## MnCo2Sn (No. 225), (111)-plane biaxial strain: +0.5%
HSE06 results
magnetic moment: 1.5 Bohr magnetons per atom
experiment: unstrained MnCo2Sn (Fm-3m): saturation moment per atom 1.27 μB (saturation magnetisation)